First-principles data

compound & space group & system & functional & remark & result \\
\hline
GeSiS$_{4}$ & I-4 & - & SCAN & - & net magnetic moment μ 0.00 μ_B/atom \\
NaCu$_{11}$Nb$_{4}$Te$_{16}$ & I-42m & - & HSEsol & - & computed E$_{gap}$ with SO coupling 1.44 eV; density 6.03 g cm⁻³; E$_{compound}$ − E$_{competing}$ phases 33 meV/atom \\
Co$_{3}$Al$_{2}$B$_{2}$ & Cmmm & - & r²SCAN+rVV10 & - & modulus of elasticity in shear 127 GPa; modulus of elasticity in tension 316 GPa \\
GeSiTe$_{3}$ & P-1 & - & G0W0 with spin-orbit coupling & - & computed VBM–CBM gap 1.77 eV \\
Y$_{2}$FeCrO$_{6}$ & P2$_{1}$/c & - & r2SCAN meta-GGA & - & net magnetic moment μ 0.20 μ_B/atom \\
spiroffite-type Co$_{2}$Te$_{3}$O$_{8}$ (1 1 1) surface & - & - & r2SCAN meta-GGA & on (111), next to Co & dissociative chemisorption energy of NH$_{3}$ with neighbouring fragments, using the run's exchange-correlation functional 1.51 eV \\
Zn$_{5}$TeSe$_{4}$ & I-4 & - & r2SCAN meta-GGA & - & bulk modulus B 62 GPa \\
MgZr$_{2}$O$_{5}$ & Cmcm & - & a hybrid's calculation of manganese's light (HSE06 ΔSCF on r²SCAN+U's structure, scaled to measurement) & - & emission energy E$_{em}$ of Mn²⁺ 1.868 eV \\
CoNiSi (2 1 0) surface & Pnma & - & r2SCAN meta-GGA & - & ΔE_H* (r2SCAN) -0.65 eV; DFT-r2SCAN CO adsorption energy -1.804 eV; r²SCAN adsorption energy difference ΔE_H − ΔE_CO 1.15 eV \\
MnP-type nickel monosilicide & Pnma & native Ni interstitial & r2SCAN meta-GGA & - & E$_{bind}$ (single Ni interstitial) -0.63 eV; excess volume of the cell with one added Ni atom over the pristine cell 13.3 Å³; Δμ$_{tot}$ of the cell upon incorporation of a single Ni atom 0.00 Bohr magnetons \\
Li3AsO4 & Pmn21 & - & r2SCAN meta-GGA & - & position of the hole polaron level relative to the valence band edge 2.45 eV; self-trapping energy E$_{ST}$ of a hole 0.88 eV \\
Hf3Co & Cmcm & - & r2SCAN meta-GGA & - & bulk modulus B 118 GPa \\